Calculated properties

Holes in the valence band of BiInO3 (Pcca) was studied in HSE06 + spin-orbit coupling, where its Seebeck coefficient α for a doping density of 1e+18/cm³ at 900 K equals 807 uV/K, its Seebeck coefficient α for a doping density of 1e+19/cm³ at 900 K equals 609 uV/K, its Seebeck coefficient α for a doping density of 1e+20/cm³ at 900 K equals 410 uV/K and its Seebeck coefficient α for a doping density of 1e+21/cm³ at 900 K equals 212 uV/K.

Within r2SCAN, Cu4MnSi2S7 (C2) (T = 300 K) is found to have an a-axis κ_ph within one 100 nm crystallite of 2.0 W/(m·K), a κ_L along b in a single 100 nm grain of 1.9 W/(m·K) and a lattice thermal conductivity κ_L of an individual 100 nm crystallite along the c axis of 1.8 W/(m·K).

Holes in the valence band of Sr2Sb2O2S3 (C2/m) was studied in HSE06 + spin-orbit coupling, where its highest power factor normalised by the relaxation time at 300 K with a Seebeck coefficient of magnitude no less than 100 microvolts per K equals 5.5 ×10¹⁰ W/(m K² s) and its highest power factor normalised by the relaxation time at 600 K with a Seebeck coefficient of magnitude no less than 100 microvolts per K equals 26 ×10¹⁰ W/(m K² s).

Within r2SCAN + spin-orbit coupling, electrons in the conduction band of Sr5Ga6O14 (P21/c) is found to have a Seebeck coefficient α for a doping density of 1e+18/cm³ at 900 K of -511 uV/K, a Seebeck coefficient α for a doping density of 1e+19/cm³ at 900 K of -315 uV/K and a Seebeck coefficient α for a doping density of 1e+20/cm³ at 900 K of -138 uV/K.

RhSbO4 (I41md) was studied in r2SCAN, where its phonon cutoff frequency equals 776 cm⁻¹, its mean phonon frequency equals 409 cm⁻¹, its Debye temperature from the first moment of the phonon density of states equals 785 K, its largest phonon band gap equals 166 cm⁻¹, its ZPVE equals 76.1 meV/atom and its c_v at 298 K equals 0.370 kJ/(kg K).

Within HSE06 + spin-orbit coupling, NbSe2Br2 (P-1) is found to have a σ/τ (undoped, best-conducting axis, 900 K) of 0.00019 ×10¹⁸ per Ω m s, a second-largest principal value of intrinsic σ/τ at 900 K of 0.00012 ×10¹⁸ per Ω m s and an undoped electrical conductivity over relaxation time along the third principal axis at 900 K of 6.1e-05 ×10¹⁸ per Ω m s.

Within r2SCAN+rVV10, Na3YBr6 (P21/c) is found to have a mean vibrational wavenumber of the Na sublattice of 128 cm⁻¹, a mean vibrational wavenumber of the Y sublattice of 150 cm⁻¹ and a mean vibrational wavenumber of the Br sublattice of 92 cm⁻¹.

Ga2Se2S (Cc) was studied in r2SCAN (remark: signs depend on the cell's orientation), where its piezoelectric matrix element d11 (strain-charge form) equals 3.7 pC/N, its piezoelectric matrix element d12 (strain-charge form) equals -0.2 pC/N, its piezoelectric matrix element d13 (strain-charge form) equals -0.9 pC/N, its piezoelectric matrix element d15 (strain-charge form) equals 3.6 pC/N, its piezoelectric matrix element d24 (strain-charge form) equals 4.4 pC/N and its piezoelectric matrix element d26 (strain-charge form) equals 2.6 pC/N.

NaMg3Al6Si6O18(BO3)3(OH)4 (R3m) was studied in r2SCAN, where its per-axis rms displacement of Na atoms from equilibrium at 298 K equals 0.133 Å, its per-axis rms displacement of Mg atoms from equilibrium at 298 K equals 0.072 Å, its per-axis rms displacement of Al atoms from equilibrium at 298 K equals 0.061 Å, its per-axis rms displacement of H atoms from equilibrium at 298 K equals 0.175 Å, its per-axis rms displacement of Si atoms from equilibrium at 298 K equals 0.057 Å and its per-axis rms displacement of B atoms from equilibrium at 298 K equals 0.065 Å.

Within r2SCAN, Si 2p in stannite-type Cu2ZnSiTe4 (reference: silicon, in space group 227) is found to have a binding energy relative to the valence band maximum of 100.59 eV, a binding energy shift ΔE_B of 1.80 eV, an initial-state shift of 2.06 eV and a screening correction to the initial-state core-level shift of -0.26 eV.

Within HSE06 + spin-orbit coupling, electrons in the conduction band of Bi2O2Se (I4/mmm) is found to have a highest power factor normalised by the relaxation time at 300 K with a Seebeck coefficient of magnitude no less than 100 microvolts per K of 2.2 ×10¹⁰ W/(m K² s), a highest power factor normalised by the relaxation time at 600 K with a Seebeck coefficient of magnitude no less than 100 microvolts per K of 8.6 ×10¹⁰ W/(m K² s) and a highest power factor normalised by the relaxation time at 900 K with a Seebeck coefficient of magnitude no less than 100 microvolts per K of 30 ×10¹⁰ W/(m K² s).

TiO2(B) (T = 600 K) was studied in r2SCAN, where its a-axis phonon thermal conductivity κ_ph equals 4.0 W/(m·K), its κ_L along b equals 5.4 W/(m·K) and its lattice thermal conductivity along the c axis equals 3.9 W/(m·K).

Within r2SCAN, HfZrSi2O8 (I-4m2) (T = 300 K) is found to have a 50% quantile of the κ_L-weighted phonon frequency distribution of 87 cm⁻¹ and a 90% quantile of the κ_L-weighted phonon frequency distribution of 239 cm⁻¹.

The Nb 3d5/2 core level of Li2TaNbO6 (R3) was studied in HSE06, where its binding energy relative to the valence band maximum equals 202.84 eV.

Within HSE06 + spin-orbit coupling, electrons in the conduction band of CsAuSe3 (C2/c) is found to have a Seebeck coefficient α for a doping density of 1e+18/cm³ at 900 K of -606 uV/K, a Seebeck coefficient α for a doping density of 1e+19/cm³ at 900 K of -411 uV/K, a Seebeck coefficient α for a doping density of 1e+20/cm³ at 900 K of -238 uV/K and a Seebeck coefficient α for a doping density of 1e+21/cm³ at 900 K of -119 uV/K.

Within r2SCAN, Nb3Si2 (P4/mbm) (T = 300 K) is found to have a 50% quantile of the κ_L-weighted phonon frequency distribution of 102 cm⁻¹ and a 90% quantile of the κ_L-weighted phonon frequency distribution of 165 cm⁻¹.

Within r2SCAN, Sr5BiNi2O10 (I4/mmm) is found to have a magnetization of 0.047 T and a spin polarisation at the Fermi level of 100 %.

Within r2SCAN+U, SrCeI4 (C2/c) is found to have a per-axis rms displacement of Sr atoms from equilibrium at 0 K of 0.052 Å, a per-axis rms displacement of Ce atoms from equilibrium at 0 K of 0.040 Å and a per-axis rms displacement of I atoms from equilibrium at 0 K of 0.046 Å.

α-La2WO6 was studied in r2SCAN, where its maximum longitudinal piezoelectric modulus e equals 0.35 C/m2, its maximum d_33 over all directions equals 2.5 pC/N, its maximum shear piezoelectric coefficient d equals 4.7 pC/N, its magnitude of the hydrostatic piezoelectric coefficient d_h equals 2.1 pC/N, its largest longitudinal open-circuit electric field per unit uniaxial stress equals 11.2 mV m/N and its maximum piezoelectric coupling k² for the thickness mode equals 0.3 %.

Li7SbO6 (R3) was studied in r2SCAN, where its mean vibrational wavenumber of the Li sublattice equals 438 cm⁻¹, its mean vibrational wavenumber of the Sb sublattice equals 238 cm⁻¹ and its mean vibrational wavenumber of the O sublattice equals 425 cm⁻¹.

Within r2SCAN, Cs2Na2IrO4 (C2/m) is found to have a phonon cutoff frequency of 718 cm⁻¹, a mean phonon frequency of 238 cm⁻¹, a Debye temperature from the first moment of the phonon density of states of 457 K, a largest phonon band gap of 132 cm⁻¹, a ZPVE of 44.3 meV/atom and a c_v at 298 K of 0.342 kJ/(kg K).

CaLa2Te4 (I-42d) was studied in HSE06 + spin-orbit coupling, where its ratio of a-axis electrical conductivity to relaxation time at 900 K without doping equals 0.00043 ×10¹⁸ per Ω m s and its undoped conductivity σ along lattice vector c divided by scattering time τ at 900 K equals 0.00039 ×10¹⁸ per Ω m s.

Bi8Te9 (R-3m) was studied in r2SCAN + spin-orbit coupling (remark: The undoped crystal's own electrons and holes change the coefficient by 10 μV/K or more up to 10²⁰ per cm³ at 300 K, up to 10²⁰ at 600 K and up to 10²⁰ at 900 K, and the second set's often at heavier doping and lower temperature too. Those values, of which some even have their sign reversed, hang on the overlap, and on giving electrons and holes the same relaxation time. r2SCAN can close a real gap. HSE06 gives these bands no gap), where its number density of carriers of each sign without doping at 300 K equals 4.3e+19 cm^-3, its number density of carriers of each sign without doping at 600 K equals 7.6e+19 cm^-3 and its number density of carriers of each sign without doping at 900 K equals 1.2e+20 cm^-3.

Rb3FeS3 (Cmce) (T = 300 K) was studied in r2SCAN+rVV10, where its a-axis phonon thermal conductivity κ_ph equals 0.57 W/(m·K), its κ_L along b equals 0.54 W/(m·K) and its lattice thermal conductivity along the c axis equals 0.69 W/(m·K).

Within r2SCAN and r2SCAN+rVV10, Pb3SnTe4 (P4/mmm) (remark: has imaginary modes) is found to have an electronic part of the relative permittivity (ε_el) of 28.2, a refr. index of 5.31, a birefringence magnitude of 0.054, a sub-gap reflectivity R of 0.467, an electronic contribution to the polarizability of 57.8 Å³ per formula unit and a frequency of the highest polar LO mode of 122 cm⁻¹. When Sn0.25Pb0.75Te (alloy, Fm-3m) is measured, the electronic permittivity is 38 (film, 300 K, infrared reflectivity).

Ca2Zr3O8 (C2/m) was studied in r2SCAN, where its wavenumber of the most intense infrared band equals 256 cm⁻¹, its band strength A of the most intense IR absorption equals 2424 km/mol, its total infrared intensity equals 12680 km/mol and its frequency of the highest polar LO mode equals 687 cm⁻¹.

Electrons in the conduction band of CaCO3 (P321) was studied in r2SCAN + spin-orbit coupling, where its Seebeck coefficient α for a doping density of 1e+18/cm³ at 600 K equals -709 uV/K, its Seebeck coefficient α for a doping density of 1e+19/cm³ at 600 K equals -511 uV/K, its Seebeck coefficient α for a doping density of 1e+20/cm³ at 600 K equals -318 uV/K and its Seebeck coefficient α for a doping density of 1e+21/cm³ at 600 K equals -154 uV/K.

Within r2SCAN, zinc-blende ZnSe (T = 300 K) is found to have a median mean free path (MFP) of heat-conducting phonons of 120 nm, a median group velocity v_g of the heat carriers of 2.2 km/s and a median heat-carrier lifetime of 42 ps.

Within r2SCAN, PdNb2O6 (C2/c) (T = 300 K) is found to have a cubic anharmonicity of the forces at classical thermal amplitudes as a percentage of the harmonic term of 15, a percentage contribution of four-phonon processes to the scattering of heat-carrying phonons of 5 and a percentage contribution of tunneling to thermal conductivity of 7.

Within r2SCAN, LuZnPO (R-3m) is found to have a c_v at 298 K of 0.303 kJ/(kg K).

Within r2SCAN, Ca2TeF2 (I4/mmm) (T = 300 K) is found to have a cubic anharmonicity of the forces at classical thermal amplitudes as a percentage of the harmonic term of 18, a percentage contribution of four-phonon processes to the scattering of heat-carrying phonons of 12 and a percentage contribution of tunneling to thermal conductivity of 5.

Within HSE06 + spin-orbit coupling, CuHgInTe3 (Cm) is found to have a relaxation-time-normalized electrical conductivity of the undoped crystal at 300 K of 0.0011 ×10¹⁸ per Ω m s, a relaxation-time-normalized electrical conductivity of the undoped crystal at 600 K of 0.082 ×10¹⁸ per Ω m s and a relaxation-time-normalized electrical conductivity of the undoped crystal at 900 K of 0.42 ×10¹⁸ per Ω m s.